Simulation summary

Tl5InI6, atomically thin sheet by HSE06 (remark: doubtful) → CBM depth below vacuum 2.30 eV
WMoS4 (Cm), sheet, 2 layers by PBE+D3(BJ) (remark: doubtful) → CBM depth below vacuum 4.18 eV
trigonal tellurium, (0001)-oriented surface, slab thickness = 6.0 Å by LDA → CBM depth below vacuum 5.04 eV; vs experimental value: Te (P3121): electron affinity 4.6 eV
MgZn4S5 (No. 160), (11-20)-oriented surface, slab thickness = 5.7 Å by LDA → CBM depth below vacuum 3.75 eV
copper(I) iodide (No. 156), atomically thin sheet, thickness of 2 layers by PBE+D3 → CBM depth below vacuum 2.66 eV; vs experimental value: CuI (F-43m): electron affinity 3 eV
alpha-gallium nitride, (10-10)-oriented surface, slab thickness = 5.6 Å by RPBE+D3 → CBM depth below vacuum 3.74 eV; vs experimental value: electron affinity 4.06 eV ((10-10) face, scanning tunnelling spectroscopy in vacuum)
ScGa2Al3N6 (No. 12), (010)-oriented surface, slab thickness = 8.9 Å by RPBE → CBM depth below vacuum 4.45 eV
InAl2Sb3 (No. 44), (100)-oriented surface, slab thickness = 8.9 Å by r²SCAN → CBM depth below vacuum 3.94 eV
Mo3SSe5 (No. 8), atomically thin sheet, layer number N = 1 by PBE+D3(BJ) (remark: doubtful) → CBM depth below vacuum 3.66 eV
K4PtPd (No. 166), (11-20)-oriented surface, slab thickness = 10.7 Å by PBEsol → CBM depth below vacuum 2.07 eV
Ga4AlP5 (No. 44), (100)-oriented surface, slab thickness = 5.8 Å by r²SCAN → CBM depth below vacuum 4.99 eV
TaNbAsP (No. 44), (010)-oriented surface, slab thickness = 3.4 Å by r²SCAN → CBM depth below vacuum 4.81 eV
ZnCd3Se4 (No. 121), atomically thin sheet, thickness of 3 layers by rVV10 → CBM depth below vacuum 4.87 eV
Sr2TiSnO6 (No. 87), (100)-oriented surface, slab thickness = 5.7 Å by PBE → CBM depth below vacuum 2.49 eV
Ga3PAs2 (P3m1), (11-20) surface, 3.9 Å film by PBE0@PBE → CBM depth below vacuum 3.03 eV
BiInS3 (No. 11), (010)-oriented surface, slab thickness = 7.7 Å by HSE06@PBE → CBM depth below vacuum 3.60 eV
AlGaMgO4 (No. 160), (11-20)-oriented surface, slab thickness = 6.3 Å by LDA → CBM depth below vacuum 3.93 eV
Si2CGe (No. 160), (11-20)-oriented surface, slab thickness = 3.4 Å by PBE → CBM depth below vacuum 4.17 eV
2H-aluminum phosphide, (10-10)-oriented surface, slab thickness = 10.0 Å by PBE → CBM depth below vacuum 3.89 eV
Al3N2As (No. 44), (100)-oriented surface, slab thickness = 9.9 Å by r2SCAN+SOC → CBM depth below vacuum 3.64 eV
InTe (P63/mmc), sheet, 3 layers by PBE+D2 → CBM depth below vacuum 4.23 eV
SrCaOsH6 (No. 216), (110)-oriented surface, slab thickness = 7.8 Å by HSE06@PBE → CBM depth below vacuum 1.94 eV
CSi3 (No. 156), (11-20)-oriented surface, slab thickness = 8.4 Å by PBEsol → CBM depth below vacuum 4.58 eV
LaNbO4 (I41/a), (001) surface, 5.7 Å film by PBE → CBM depth below vacuum 2.55 eV
Al2InGaO6 (No. 164), (10-10)-oriented surface, slab thickness = 10.9 Å by LDA → CBM depth below vacuum 4.47 eV
alpha-magnesium hydride (No. 136), (001)-oriented surface, slab thickness = 9.0 Å by HSE06@PBE → CBM depth below vacuum 1.73 eV
Ba2CdAs2 (Cmc21), (100) surface, 6.8 Å film by PBEsol → CBM depth below vacuum 2.80 eV
layered hexagonal aluminum nitride, (0001)-oriented surface, slab thickness = 18.8 Å by SCAN → CBM depth below vacuum 1.65 eV; vs experimental value: AlN (P63mc): electron affinity 1.9 eV
YOCl (P4/nmm), (101) surface, 9.9 Å film by PBE → CBM depth below vacuum 2.02 eV
wurtzite indium nitride (No. 186), (10-10)-oriented surface, slab thickness = 9.2 Å by PBEsol → CBM depth below vacuum 4.84 eV; vs experimental value: InN (P63mc): electron affinity 5.8 eV (approximate value)
beta-GaS (P63/mmc), sheet, 3 layers by HSE06@PBE → CBM depth below vacuum 3.71 eV
HfZrSn2S8 (Pm), sheet, 2 layers by rev-vdW-DF2 → CBM depth below vacuum 5.60 eV